Computed values

At the LDA level, NbFeP (space group F-43m) shows a volume per atom of 13.6 Å3/atom.
According to PBE0, Cs2ZnCl4 (space group I4/mmm) has a volume per atom of 31.7 Å3/atom.
At the r²SCAN level, TaAg2In (space group F-43m) shows a volume per atom of 18.4 Å3/atom.
According to PBEsol, MgPd5 (space group Cmmm) has a volume per atom of 14.7 Å3/atom.
According to Stillinger-Weber (force field), ordered Cd0.25Zn0.5Hg0.25Se0.25Te0.75 (space group Cm) (-1% biaxial strain in the (001) plane) has a volume per atom of 29.2 Å3/atom.
At the r²SCAN level, BaCu2O3 (space group Cmmm) shows a volume per atom of 14.9 Å3/atom.
According to PET-MAD-S 1.6 (machine-learned potential), ordered Mg0.8Zn0.2O (space group R-3m) (at 12 GPa) has a volume per atom of 8.8 Å3/atom.
According to r²SCAN, YBO3 (space group Pnma) has a volume per atom of 11.4 Å3/atom. When YBO3 (Cmcm) is measured, the volume is 10.89 Å³/atom (diffraction).
According to MS2, RbAsSe3 (space group Immm) has a volume per atom of 33.0 Å3/atom.
At the r²SCAN level, half-Heusler TiCoSb (space group F-43m) (+0.75% biaxial strain in the (001) plane) shows a volume per atom of 16.9 Å3/atom.
According to PBEsol, ordered Cs0.5Rb0.5AgSe (space group P4mm) has a volume per atom of 28.3 Å3/atom.
According to PBEsol, SrIr2O6 (space group P-31m) (remark: doubtful) has a volume per atom of 13.9 Å3/atom.
According to r²SCAN, CaTe (space group P6_3/mmc) has a volume per atom of 32.8 Å3/atom. Experiment gives CaTe (Fm-3m) a volume of 31.93 Å³/atom (diffraction).
At the rSCAN level, Ti2Ag (space group I4/mmm) (+1% uniaxial strain along [100]) shows a volume per atom of 17.1 Å3/atom.
At the SOGGA11 level, Ca2BiBr (space group R-3m) shows a volume per atom of 37.4 Å3/atom.
According to optB86b-vdW, BaPdAgSnGe (space group Imm2) has a volume per atom of 23.8 Å3/atom.